β-barium hexafluorozirconate, (110)-oriented surface, 15.8 Å thick; HSE03; calculated smallest valence-to-conduction band gap at the same k-point 8.231 eV
Ti2MoMn3, (110) slab, roughly 8 Å in thickness, outermost Mn sites occupied by Co; r2SCAN meta-GGA; electron work function 4.47 eV
TiFeTe in F-43m, S-for-Te substitution (S_Te), 1 of 16 replaced; r2SCAN meta-GGA; calculated widest band gap in the vicinity of the Fermi level 1.253 eV; calculated occupied-unoccupied gap 1.253 eV
Sn2TiO4 in P42/mbc, Pd substituting for Sn, 1 in 8; BLYP; total spin magnetic moment of the cell 0.000 μ_B; maximum site-projected spin moment 0.000 μ_B
Cd2InSbO6 in R3; M05-2X; calculated widest band gap in the vicinity of the Fermi level 6.034 eV; calculated occupied-unoccupied gap 6.034 eV
Ag3Cu in P4/nmm, neutral Cu vacancy (V_Cu), 32-atom cell, Cu-rich growth conditions; SOGGA (remark: doubtful: it includes the strain energy of another functional's geometry); defect formation enthalpy ΔH_f 1.05 eV
NbVCo2 in P4/mmm; HISS; calculated band gap E_g 0.00 eV
W2Ru5Co in Amm2, Mo-for-W substitution (Mo_W) (site 1 of 2), 1 of 8 replaced; GGA-PBEsol; energy of substitution 0.03 eV
Y2PtAl6Ge4 in R-3m, neutral Pt vacancy (V_Pt), 52-atom simulation cell, with respect to the elemental phases; r2SCAN meta-GGA; defect formation enthalpy ΔH_f 5.02 eV
Nb3W2Mo3 in P-1; GGA-PBEsol (remark: doubtful: it relaxed to a cell whose proportions differ from the given one's by over 8%); elastic-constant Debye temperature T_D 401.6 K
Ga4AlN2P3 in R3m, Si-for-Ga substitution (Si_Ga) (site 3 of 4), 1 of 12 replaced; r2SCAN+SOC; density of states within about 0.4 eV of the Fermi energy 0.116 states/eV per atom
TaIr2Ga in P4/mmm; DFT-LDA; density of states within about 0.4 eV of the Fermi energy 0.427 states/eV per atom
YRuSi in P4/nmm, (100) surface, 6.2 Å film; HISS; density of states within about 0.2 eV of the Fermi energy 0.551 states/eV per atom
Ag5Ga4 in I4/mmm, (110)-oriented surface, 21.0 Å thick; HSE06 hybrid DFT; calculated band gap E_g 0.00 eV
Pb2CdS3 in Cmcm; GGA-PBEsol; formation enthalpy -0.53 eV/atom
B19 WIr, (110)-oriented surface, 3.5 Å thick; r2SCAN+SOC; density of states within about 0.2 eV of the Fermi energy 0.739 states/eV per atom
Ti3Nb3Si4 in Amm2, Mn-for-Ti substitution (Mn_Ti) (6-fold site), 1 of 9 replaced; GGA-PBEsol; density of states within about 0.4 eV of the Fermi energy 0.462 states/eV per atom; spin polarization near E_F 13.10 %; total spin magnetic moment of the cell 1.739 μ_B; maximum site-projected spin moment 2.030 μ_B
SrCaTa2N2O4 in Pm; HSE06 hybrid DFT; calculated band gap E_g 2.27 eV; vs experimental value: SrCaTa2N2O4 (alloy, I4/mcm): band gap = 2.35 eV (diffuse reflectance)
PdNi in P3m1, (11-20)-oriented surface, 4.0 Å thick; GGA-PBEsol; surface energy σ 2.10 J/m^2
TaV2Mn3 in P4/mmm, (101)-oriented surface, 8.3 Å thick; SG4; electron work function 3.94 eV
Fe4Co3Pd in I41/amd, (110)-oriented surface, 6.1 Å thick; GGA-PBEsol; net spin moment 2.12 μB/atom
ScAlInGaO6 in R3; DFT-LDA; volume 10.3 Å³ per atom
Cd2SeTe in Cm, (010)-oriented surface, 4.5 Å thick; HSE06 hybrid DFT; calculated smallest valence-to-conduction band gap at the same k-point 2.987 eV
Zr2TaNb3N2 in Imma; GGA-PBEsol; polycrystalline longitudinal sound velocity 5.755 km/s; aggregate shear-wave velocity V_S 2.809 km/s; elastic-constant Debye temperature T_D 380.9 K